First-principles data

Compound, Symmetry, Case, Method, Cell volume per atom [Å³/atom], lab value
titania(B), -, -, GFN1-xTB (tight binding), 10.6, TiO2 (P42/mnm): volume = 10.41 Å³/atom (diffraction)
pseudobrookite magnesium dititanate, -, -, r2SCAN, 11.3, volume = 11.37 Å³/atom (diffraction)
VCdAg₂Te₄, "I4̄2m, tetragonal", -1.5% [001] uniaxial strain, PBEsol, 30.4, -
Ge3STe5, P3m1, -, r2SCAN+rVV10, 26.1, -